{"compound": "KAsN2", "space_group": "No. 227", "method": "hybrid DFT (HSE06)", "calculated smallest direct gap [eV]": 1.976, "median energy of the optical transitions [eV]": 9.082}
{"compound": "Cd4ZnGaN2", "space_group": "No. 187", "system": "keeping the Co4ZnGaN2 lattice", "method": "MS0", "density of states within about 0.2 eV of the Fermi level [states/eV per atom]": 0.381}
{"compound": "BaPd3Ge", "space_group": "No. 74", "method": "rev-vdW-DF2", "remark": "doubtful: it includes the strain energy of another functional's geometry", "energy of formation [eV per atom]": -0.61}
{"compound": "sulfur", "space_group": "No. 154", "system": "at a pressure of 0.5 GPa", "method": "rev-vdW-DF2", "mean electron mass [electron masses]": 0.55}
{"compound": "C7H10O5", "space_group": "No. 1", "system": "at a pressure of 2 GPa", "method": "r2SCAN+D3(BJ)", "volume [Å³ per atom]": 7.5, "lab value": "C7H10O5 (P1) at ambient pressure: volume = 8.71 Å³/atom (100 K, diffraction)"}
{"compound": "Lu3HfN4", "space_group": "No. 65", "method": "DFT (r2SCAN)", "density [g/cm³]": 12.36, "mean distance to the nearest neighbour [Å]": 2.304, "lattice constant a [Å]": 6.621, "lattice constant b [Å]": 9.342, "lattice constant c [Å]": 3.300, "mean distance from the Lu site to its 6 nearest neighbours [Å]": 2.358}
{"compound": "gamma-lithium phosphate", "system": "biaxially strained by +2% in the (010) plane", "method": "r2SCAN+D3(BJ)-ATM", "volume [Å³ per atom]": 9.8, "lab value": "unstrained Li3PO4 (Pnma): volume = 9.93 Å³/atom (diffraction)"}
{"compound": "PuRhGa", "space_group": "No. 189", "method": "DFT (PBEsol)", "remark": "not the ground state", "calculated band gap [eV]": 0.00}
{"compound": "SrCaCu4O4", "space_group": "No. 119", "system": "under +6.75% shear between [100] and [001]", "method": "DFT (PBEsol)", "hole mass (harmonic mean over directions) [m_e]": 0.688, "energy relative to the unstrained cell [meV/atom]": 4.982, "shear stress [GPa]": 1.768}
{"compound": "Zr3Pt2NiSi3", "space_group": "No. 44", "method": "SCAN", "mean electron mass [electron masses]": 1.00}
{"compound": "Sc2SeTe2", "space_group": "No. 166", "system": "biaxially strained by +2.4% in the (0001) plane", "method": "r2SCAN+rVV10", "strain normal to the (0001) plane [%]": -1.327}
{"compound": "scandium oxide", "space_group": "No. 12", "system": "under +3.6% shear between [001] and [010]", "method": "DFT (r2SCAN)", "mean electron mass [electron masses]": 2.58}
{"compound": "C16H4Cl4N4", "space_group": "No. 2", "system": "at a pressure of 4 GPa", "method": "r2SCAN+D3(BJ)", "remark": "doubtful", "mean electron mass [electron masses]": 1.15}
{"compound": "Cd3PbTe4", "space_group": "No. 221", "method": "PET-MAD-S 1.6 (machine-learned potential)", "remark": "without LO-TO splitting", "top optical phonon [cm⁻¹]": 110}
{"compound": "B2 CoAl", "space_group": "Pm-3m", "method": "MS2", "density of states within about 0.2 eV of the Fermi level [states/eV per atom]": 0.371, "mean Fermi velocity [10⁵ m/s]": 2.830}
{"compound": "ruthenium tetroxide", "space_group": "No. 15", "system": "at a pressure of 1 GPa", "method": "HSE06+D3", "remark": "doubtful", "hole mass (harmonic mean over directions) [m_e]": 4.293}